compound; symmetry; system; method; remark; result; measured
barium calcium arsenide Ba₂CaAs₂; Cmc2₁; -; HSE06@PBE; -; calculated minimum direct band gap 1.561 eV; -
beta-NaS; -; +3% (0001) biaxial strain; PBE+D3(BJ); doubtful; harmonic mean of the directional hole effective masses 0.977 m₀; -
aluminum antimonide AlSb; -; -; PBEsol; doubtful; volume 29.3 Å3/atom; volume 28.86 Å³/atom (diffraction)
intermetallic Fe₂CoPt; Cmcm; -; PET-OMat-S (machine-learned potential); -; "G_Hill 53.89 GPa; E_Hill 145.8 GPa"; -
barium calcium tin oxide BaCaSn₂O₆; Amm2; -; rigid-ion Morse (force field); -; min. optical phonon freq. at Γ (imag. as negative) -32.59 cm^-1; -
GaSnSbS₄; -; 2D slab; HSEsol; -; calculated minimum direct band gap 1.166 eV; -
InGaAsSb; Pmm2; -; PBEsol+D3(BJ); -; volume 27.4 Å3/atom; -
cesium silver oxide CsAgO; Cmcm; -; MACE-MPA-0+D3(BJ) (machine-learned potential); -; min. optical phonon freq. at Γ (imag. as negative) 23.27 cm^-1; -